First-principles data

When unstrained Ba3GeO (orthorhombic inverse perovskite, Pnma) is measured, the band gap is 0.58 eV (ceramic, 300 K, diffuse reflectance). HSE predicts that Ba₃GeO in Pm-3m (fixed Ba₃SiO cell) has a calculated band gap of 0.0 eV. DSH gives Cs2Rb2KCuSb2 in R-3m a calculated band gap of 1.6 eV. GLLB-SC predicts that Sr₂GeO₄ in Fddd (+1.6% uniaxial deformation along [100]) has a calculated band gap of 7.0 eV. LMBJ predicts that ZnGa2SnO6 in R3 (+3% uniaxial strain along [11-20]) has a calculated band gap of 3.8 eV. In experiments on unstrained CaMoO4 (tetragonal scheelite, I41/a), the band gap is 4.5 eV (single crystal, optical absorption). WC predicts that powellite (CaMoO₄) ([110], [001] shear strain component = +2.25%) has a calculated band gap of 3.2 eV. HSEsol predicts that Ru₆BSi₂ in P-62m has a calculated band gap of 0.0 eV. M05 gives Ga₆NP₅ in P3m1 a calculated band gap of 1.1 eV. HSEsol+SOC gives Nb₃Mo₃PbGe in R3 (+3% uniaxial deformation along [0001]) a calculated band gap of 0.0 eV. HSE gives InB₃N₄ in Cm a calculated band gap of 1.9 eV. LDA+U gives NpBr3 in P63/m a calculated band gap of 2.7 eV. r²SCAN gives Ga₅N₂PAs₂ in R3m a calculated band gap of 0.0 eV. optB86b-vdW gives Ti₂Ga in Cmcm a calculated band gap of 0.0 eV. M06 gives Y₂S₂Te in I4/mmm a calculated band gap of 1.8 eV. PBEsol+DMFT predicts that VRh₈ in I4/mmm has a calculated band gap of 0.0 eV. HSE gives Mn2Li3Au3 in Pmmm (remark: not the ground state) a calculated band gap of 0.0 eV. HSE gives Ba₂SrFeO₆ in I4/m a calculated band gap of 0.0 eV. optB88-vdW gives Hf₂GeSiO₈ in I-4 a calculated band gap of 4.5 eV. AK13 gives CaV₂O₆ in C2/m (+2.4% equibiaxial strain in (001)) a calculated band gap of 3.1 eV. HSE predicts that TaMnIrNi in Pmmm has a calculated band gap of 0.0 eV. HSE predicts that K₂ZrTaC₆ in Fm-3m (fixed K₂ZrTaO₆ cell) has a calculated band gap of 0.0 eV. HSE03 predicts that Pt₂Al₃ in P-3m1 ([0001], [1-100] shear strain component = +0.75%) has a calculated band gap of 0.0 eV. As measured, unstrained Mn2AlB2 (Cmmm) has a band gap of 0 eV (metallic, no gap). r²SCAN gives Mn₂AlB₂ MAB phase ((100)-plane biaxial strain: +2.4%, cell clamped out of plane) a calculated band gap of 0.0 eV. HSE gives Ti₂Cu₃ in I4/mmm (+0.5% equibiaxial strain in (001)) a calculated band gap of 0.0 eV. B3PW91 predicts that Cs₂CdPbO₄ in P-1 has a calculated band gap of 2.6 eV.